trigonal ordered W0.5Mo0.5SSe (space group P3m1) (at 1.5 GPa) was studied in GFN1-xTB (tight binding), where its mean electron effective mass equals 1.14 m_e.

hexagonal GaBN2 (space group P-62m) was studied in r2SCAN+rVV10, where its mean electron effective mass equals 0.40 m_e.

orthorhombic TiFeBiPbO6 (space group Imm2) (+2% biaxial strain in the (001) plane) was studied in r2SCAN, where its mean electron effective mass equals 1.47 m_e.

A free-standing 2D crystal of Pt3TeSSe4 (+1.6% uniaxial strain along a shortest lattice vector) was studied in GFN1-xTB (tight binding), where its calculated band gap equals 0.93 eV.

Within PBEsol, a sheet of CuFeCl4 (+1% biaxial strain in its plane) is found to have a mean distance to the nearest neighbour of 2.379 Å, a height between the outermost atoms of 2.862 Å, a shortest distance from Fe to its first shell of neighbours of 2.399 Å and a longest distance from Fe to its first shell of neighbours of 2.433 Å.

Within LDA, rhombohedral Hf5CN4 (space group R-3m) (+0.75% biaxial strain in the (0001) plane) is found to have a calculated band gap of 0.00 eV.

Within PBE, BeZn3Te4 (space group Cm) (+3% uniaxial strain along [001], other dimensions held) is found to have a mean distance to the nearest neighbour of 2.581 Å, a shortest distance from Zn to its first shell of neighbours of 2.668 Å and a longest distance from Zn to its first shell of neighbours of 2.726 Å.

Within PBEsol, orthorhombic ordered Nb0.5Ta0.5TiSi2 (space group Pmm2) is found to have a volume of 14.8 Å³/atom.

cubic WO3 (space group Im-3) (+5.4% shear strain between [001] and [110]) was studied in PET-OMat-S (machine-learned potential), where its energy relative to the unstrained cell equals 9.454 meV/atom and its shear stress equals 3.723 GPa.

Within PW91, monoclinic NbAlO4 (+5.4% shear strain between [001] and [010]) (remark: doubtful) is found to have a mean electron effective mass of 1.36 m_e.

trigonal Al2InP3 (space group P3m1) was studied in GFN1-xTB (tight binding), where its volume equals 23.1 Å³/atom.

When GaPO4 (P3121) is measured, the volume is 12.74 Å³/atom (293 K, diffraction). Within PBE+D3, alpha-GaPO4 (space group P3121) is found to have a volume of 12.9 Å³/atom.

Within MACE-MPA-0+D3(BJ) (machine-learned potential), rhombohedral Al7As4Sb3 (space group R3m) is found to have a lowest optical phonon at the zone centre (negative if imaginary) of 31.66 cm⁻¹.

Within LAK, trigonal Ge5Si (space group P3m1) is found to have a formation energy of 0.02 eV/atom.

Within PBE, monoclinic ordered In0.5Sc0.25Al0.25N (space group Cm) (+2% uniaxial strain along [100]) is found to have an energy relative to the unstrained cell of 2.835 meV/atom and a uniaxial stress, positive in tension of 3.229 GPa.

orthorhombic MnCaSbBr (space group Pmm2) was studied in PBEsol (remark: not the ground state), where its mean Fermi velocity equals 2.145 10⁵ m/s and its largest spin moment on one atom equals 4.276 μB.

Within PET-OMat-S+D3(BJ) (machine-learned potential), monoclinic ordered Hf0.6Zr0.4S2 (space group C2/m) (+1% uniaxial strain along [010]) is found to have an energy relative to the unstrained cell of 0.802 meV/atom and a uniaxial stress, positive in tension of 1.204 GPa.

Experimentally, Si3N4 (Fd-3m) has a band gap of 5.05 eV (γ, spinel, direct). Within HSE06@PBE, spinel Si3N4 is found to have a calculated band gap of 4.75 eV.

Within PBE, rhombohedral FeRuSc2O6 (space group R3) is found to have a density of 5.089 g/cm³, a mean distance to the nearest neighbour of 2.021 Å, a lattice constant a of 5.219 Å, a lattice constant c of 14.22 Å and a mean distance from the Sc site to its 6 nearest neighbours of 2.131 Å.

Within PBEsol, tetragonal Ge3C (space group P-4m2) (+1.2% biaxial strain in the (110) plane) is found to have a volume of 17.1 Å³/atom.

Within r2SCAN+D3(BJ), Mg3Ga2O5Cl2 (space group I4/mmm) is found to have a hole mass (harmonic mean over directions) of 1.336 m_e.

trigonal Ti2HfSr3O9 (space group P-3m1) (+1.5% biaxial strain in the (0001) plane) was studied in PBEsol, where its lowest optical phonon at the zone centre (negative if imaginary) equals -39.64 cm⁻¹, its mean electronic relative permittivity equals 5.606, its long-wavelength refractive index (mean over directions) equals 2.368 and its birefringence (extraordinary less ordinary index) equals -0.028.

trigonal ZrGeSi2O8 (space group P3m1) was studied in PBE, where its hole mass (harmonic mean over directions) equals 1.808 m_e.

A free-standing 2D crystal of TiS2 was studied in PBE, where its lattice constant a equals 3.413 Å, its mean distance to the nearest neighbour equals 2.431 Å and its height between the outermost atoms equals 2.846 Å.

Within PBEsol, trigonal AgKBr2 (space group P-3m1) (-0.75% biaxial strain in the (0001) plane) is found to have a static dielectric constant of 8.0.

Experimentally, TiSrO3 (Pm-3m) has a band gap of 3.2 eV (powder, photoelectrochemical photocurrent spectrum). tetragonal TiSrO3 (space group P4mm) was studied in PBE0, where its calculated band gap equals 4.01 eV.

Within rigid-ion Morse (force field), ZrGeSiO6 (space group P2) (remark: without LO-TO splitting) is found to have a highest zone-center phonon frequency of 1073 cm-1.

Experimentally, CdSe (P63mc) has a band gap of 1.75 eV (n-type). Within r2SCAN, wurtzite CdSe (space group P63mc) (-2.4% biaxial strain in the (0001) plane) is found to have a calculated smallest direct gap of 1.027 eV.

A free-standing 2D crystal of SnZrTe4 was studied in PBE, where its mean distance to the nearest neighbour equals 2.927 Å, its height between the outermost atoms equals 3.583 Å, its lattice constant a equals 3.989 Å, its lattice constant b equals 7.265 Å and its mean distance from the Te site to its 3 nearest neighbours equals 2.961 Å.

Within SevenNet-0+D3(BJ) (machine-learned potential), trigonal ordered Cd0.5Hg0.5S0.5Te0.5 (space group P3m1) (+0.5% uniaxial strain along [0001]) is found to have an energy relative to the unstrained cell of 0.089 meV/atom and a uniaxial stress, positive in tension of 0.185 GPa.

Within PBEsol, cubic K2SnBr6 (space group Fm-3m) (-0.8% biaxial strain in the (001) plane) is found to have an energy relative to the unstrained cell of 0.325 meV/atom and a mean in-plane stress, positive in tension of -0.163 GPa.

Within PET-OMAD-S (machine-learned potential), La2AgZnSb4 (space group P-4m2) (remark: without LO-TO splitting) is found to have a highest zone-center phonon frequency of 153 cm-1.